Computed values

* VPt7 (100) surface (#139), t_film = 7.8 Å: GGA-PBEsol density of states N(E) averaged over approximately E_F ± 0.2 eV 1.046 states/eV per atom, largest local spin magnetic moment μ_spin 0.000 Bohr magnetons
* TiTa2Nb2 (100) surface (#12), t_film = 13.4 Å: r²SCAN calculated band gap 0.00 eV
* YAg5 (#216), Zn(Ag) (6-fold site), 1-in-20 replacement: MS1 (remark: doubtful: it includes the strain energy of another functional's geometry) energy of substitution -0.40 eV
* OsHCl6 (#12), Mn(Os), 1-in-4 replacement: MACE-MPA-0 (machine-learned potential) (remark: doubtful: it includes the strain energy of another functional's geometry) energy of substitution -1.21 eV
* TeSe (001) surface (#19), t_film = 11.0 Å: LDA (remark: doubtful) E_vac − E_F 4.86 eV
* CaAgTeI (C2/m): r2SCAN+D3(BJ) a 7.843 Å, lattice parameter b 4.529 Å, cell length c 14.74 Å, mass density 5.188 g cm⁻³, average distance from each atom to its closest neighbor 2.987 Å, average distance from I to its 3 nearest neighbors 3.140 Å
* Rb2Cu2TiS4 (#132), Cd(Cu), 1-in-8 replacement: r²SCAN calculated largest energy gap near the Fermi level 1.570 eV, calculated energy of the lowest unoccupied state relative to the highest occupied state 0.059 eV [observed: undoped Rb2Cu2TiS4 (P42/mcm): band gap = 2.19 eV (optical absorption)]
* Ba2CdP2 (Cmc21), (100) surface, 4.4 Å film: PET-OMAD-S (machine-learned potential) γ_surf 0.56 J m-2
* Nb4V2C3, (10-10)-oriented film, thickness ≈ 9 Å, indexed as {11-20} in the underlying hexagonal cell, Ta substituted for the outermost Nb: HISS density of states N(E) averaged over approximately E_F ± 0.2 eV 0.274 states/eV per atom, spin polarisation of the electronic states near the Fermi level -13.61 %, largest local spin magnetic moment μ_spin 1.539 Bohr magnetons
* BaPdZn2 (R3m), (11-20) surface, 6.6 Å film: rev-vdW-DF2 density of states N(E) averaged over approximately E_F ± 0.2 eV 0.560 states/eV per atom
* perovskite BiInO3 (#33): HSEsol calculated min. direct gap 4.286 eV
* Cd2Zn3O5 (#44), Ag(Cd), 1-in-6 replacement: GW (G0W0 from r2SCAN) calculated largest energy gap near the Fermi level 0.779 eV, calculated energy of the lowest unoccupied state relative to the highest occupied state 0.779 eV [observed: Cd0.4Zn0.6O (alloy, wurtzite, P63mc): optical gap = 2.95 eV (direct, electrodeposited polycrystalline film, optical transmission)]
* YSeO3F (010) surface (#11), t_film = 7.0 Å: HISS calculated band gap 6.51 eV
* sodalite-type Ca4Al6O13, In(Ca), 1-in-8 replacement: AM05 total spin magnetic moment of the cell 1 Bohr magnetons, largest local spin magnetic moment μ_spin 0.400 Bohr magnetons
* MnGeCl4 (#12): MS-PBEl largest local spin magnetic moment μ_spin 4.537 Bohr magnetons
* Mn11Si5 (#221), As(Si) (site 1 of 3), 1-in-10 replacement: GGA-PBEsol (remark: doubtful) density of states N(E) averaged over approximately E_F ± 0.4 eV 0.976 states/eV per atom, spin polarisation of the electronic states near the Fermi level 54.39 %, total spin magnetic moment of the cell 4.312 Bohr magnetons, largest local spin magnetic moment μ_spin 2.238 Bohr magnetons
* CuBC4N4 (P-43m), F substituting for C, 1 in 16: GGA-PBEsol energy of substitution 2.00 eV
* TlOCl, Br(Cl) in a sheet, 1-in-8 replacement: r²SCAN energy of substitution 0.18 eV
* Fe5Sn (10-10) surface (#164), t_film = 14.2 Å: HSE calculated band gap 0.00 eV
* BaCrO4 (001) surface (#63), t_film = 15.9 Å: optB88-vdW ionization potential 6.83 eV
* InAlBSb3 (010) surface (#8), t_film = 6.2 Å: LDA electron affinity 4.80 eV
* Ba5Nb4O15 (P-3m1), Na substituting for Ba (site 3 of 3), 1 in 5: r2SCAN+D3(BJ)-ATM calculated largest energy gap near the Fermi level 3.019 eV, calculated energy of the lowest unoccupied state relative to the highest occupied state 0.000 eV [observed: undoped Ba5Nb4O15 (P-3m1): band gap = 3.59 eV (powder, UV-vis diffuse reflectance)]
* Mn3CuIn4 (#139): r²SCAN (remark: not the ground state; doubtful) volume per atom 18.2 Å³/atom
* Hf2CuSi4 (001) surface (#63), t_film = 7.3 Å: LDA E_vac − E_F 4.33 eV